First-principles data

Zr8CuRuRh2 (I4/mmm); HSE06; V/N: 19 Å³/atom
Zr2PdCu (P4/mmm); PBEsol; V/N: 17 Å³/atom
Li2O (Fm-3m); AM05; V/N: 8 Å³/atom [experiment: volume 8.22 Å³/atom (diffraction)]
Ta2CoRu5 (I4/mmm); HSE06; V/N: 14 Å³/atom
DyGeTe3 (P-31m); HSE06+D3(BJ); V/N: 31 Å³/atom
RbF2 (I4/mmm), uniaxial [100] strain of +3%; AM05; V/N: 20 Å³/atom
AgZn2GaSe4 (I-42m), -1.2% uniaxial strain along [110]; r²SCAN; V/N: 24 Å³/atom
Cd3HgS3Te (Cm); r²SCAN+D3(BJ)-ATM; V/N: 27 Å³/atom
CrB-type YGe, uniaxial [100] strain of -3.6%; AM05; V/N: 22 Å³/atom
AlB2-type HfB2; HSE06; V/N: 10 Å³/atom [experiment: volume 9.90 Å³/atom (diffraction)]
ordered In0.25Ga0.5Al0.25Sb (I-4); LDA; V/N: 29 Å³/atom
Bi4Se3O4 (Amm2); PBEsol; V/N: 19 Å³/atom
ordered In0.5Ga0.5As0.75Sb0.25 (Amm2); PBEsol+D3(BJ); V/N: 26 Å³/atom
Y2In2SeS5 (Cm); r²SCAN+D3(BJ); V/N: 26 Å³/atom
YMgZnAl (F-43m), under 1.5 GPa; r²SCAN; V/N: 20 Å³/atom
CaGa4 (I4/mmm); r²SCAN+D3(BJ); V/N: 20 Å³/atom